NaMoSO (R3m) was studied in r²SCAN+D3(BJ)-ATM, where its average volume per atom equals 13.5 Å³/atom.

SiGe (R-3m) was studied in GGA-PBEsol, where its average volume per atom equals 21.3 Å³/atom.

Within GFN1-xTB (tight binding), Ga3AlAs4 (P3m1) is found to have an average volume per atom of 23.4 Å³/atom.

Within GGA-PBE, tetragonal calcium titanate (I4/mcm) is found to have an average volume per atom of 11.5 Å³/atom. In the lab, it shows a volume of 11.76 Å³/atom (298 K, diffraction).

Nb6PtAl (P-4m2) was studied in PET-OMat-S (machine-learned potential), where its average volume per atom equals 17.7 Å³/atom.

PdAl2Si2 (P-3m1) was studied in LDA, where its average volume per atom equals 16.6 Å³/atom.

Within GGA-PBE, Fe3Co2Ni7 (Pmmm) is found to have an average volume per atom of 11.1 Å³/atom.

Co4Fe2InGe (P4/nmm) was studied in GGA-PBE, where its average volume per atom equals 12.6 Å³/atom.